Calculated properties

crystal	symmetry	system	theory	calculated minimum direct band gap [eV]	experiment
hexagonal lanthanum oxide	P-3m1, #164	-	GW (G0W0@PBE)	5.574	La2O3 (C-form, Ia-3): optical gap = 5.6 eV (film, onset of strong absorption, UV absorption edge)
CsRbGe2Br6	P4/mmm	on the lattice of CsRbSn2Br6	vdW-DF-cx	0.930	-
tetragonal TiHf2SiO8	I-4m2, #119	biaxial ε_∥ = +2%, (001) plane	LDA	3.857	-
Ge2SiP3	-	sheet	GLLB-SC	2.786	-
CsCuCl3	C2221	-	PBE+D3(BJ)	0.465	CsCuCl3 (hexagonal, P6122): optical gap = 2.2 eV (film, 298 K, direct, UV-Vis Tauc plot)
AlBN2	P-3m1	at 1.5 GPa	HSE06@PBE	3.320	-
tetragonal ordered W0.5Mo0.5O3	P4/n, #85	-2.25% uniaxial strain parallel to [100]	GGA-PBE	0.858	-
PbZrO2Se	P4mm	+1% biaxial strain in the (100) plane	GLLB-SC	3.884	-
wurtzite InP	P63mc	-	GW (G0W0@PBE)	1.056	InP (P63mc): band gap = 1.42 eV (nanostructure, 300 K, photoluminescence)
NaLaZr2O6	Imm2	-	r²SCAN	4.343	-
SnGeSi6	R3m	at 3 GPa	GW (G0W0@PBE)	0.539	-
YBiV2O8	I-4m2	-	HSE06	4.300	Bi0.5Y0.5VO4 (alloy, I41/amd): band gap = 2.7 eV (diffuse reflectance onset)
tetragonal BiMnNa	P4/nmm, #129	-	GGA-PBE	0.512	-
SnSiO4	Cmmm	-0.5% biaxial strain in the (010) plane	HSE06@PBE	4.169	-
hexagonal ordered AlSe0.5S0.5	P-6m2, #187	biaxial ε_∥ = +0.8%, (0001) plane	PBEsol0	3.788	-
2H-WSSe	P6_3mc, #186	-	optB88-vdW	1.609	WSSe (alloy, P63/mmc): optical gap = 1.77 eV (1 layer, micro-photoluminescence peak)
cubic cuprous oxide (Cu2O)	Pn-3m, #224	-	GGA-PBE	0.511	band gap = 2.2 eV (direct)
monoclinic ZnCd5SSe5	Cm, #8	+2.4% uniaxial strain parallel to [010]	HSE06@PBE	1.426	-
orthorhombic strontium hafnate (SrHfO3)	Amm2, #38	pressure: 10 GPa	HSEsol	5.602	SrHfO3 (Pnma): band gap = 6.1 eV (film, spectroscopic ellipsometry)
monoclinic ordered Si0.5Ge0.5	Cc, #9	-	GGA-PBE	0.634	-
monoclinic ordered WS0.75Se1.25	Cm, #8	biaxial ε_∥ = +0.75%, (100) plane	LDA	1.376	-
tetragonal ordered CdS0.5Se0.5	P-4m2, #115	-	GW (G0W0@PBE)	1.439	-
orthorhombic ordered AlP0.5As0.25Sb0.25	Pmm2, #25	pressure: 1.5 GPa	GGA-PBE	0.694	-
CdI2-type hafnium diselenide	-	uniaxial strain ∥ [11-20]: +1.6%, transverse dimensions constant	GW (G0W0@PBE)	2.048	unstrained HfSe2 (1T, P-3m1): smallest direct gap = 2.02 eV (reflectivity)
β-quartz germanium dioxide	-	-	PBEsol+D3	3.066	GeO2 (rutile, P42/mnm): band gap = 4.68 eV
rhombohedral thallium arsenic selenide (Tl3AsSe3)	R3m, #160	-	HSEsol	1.223	band gap = 1.3 eV
3R-tungsten disulfide	-	-	HSE06@PBE	2.510	smallest direct gap = 2.06 eV (3R, 77 K, A exciton transition energy, exciton binding not added)
monoclinic Hf2GeTiO8	Pm, #6	-	HSE06	5.027	-
orthorhombic ordered In0.75Ga0.25P0.75As0.25	Pmm2, #25	-	PBE+D3(BJ)	0.437	-
tetragonal ordered Hf0.5Ti0.5O2	I-4m2, #119	-	LDA	2.539	-
tetragonal ordered NaCl0.2Br0.8	I4/mmm, #139	-	HSE06	5.399	-
Ta2O5	Cmmm	+1.5% biaxial strain in the (001) plane	revPBE	2.866	unstrained Ta2O5 (Amm2): band gap = 4.0 eV (powder, diffuse reflectance)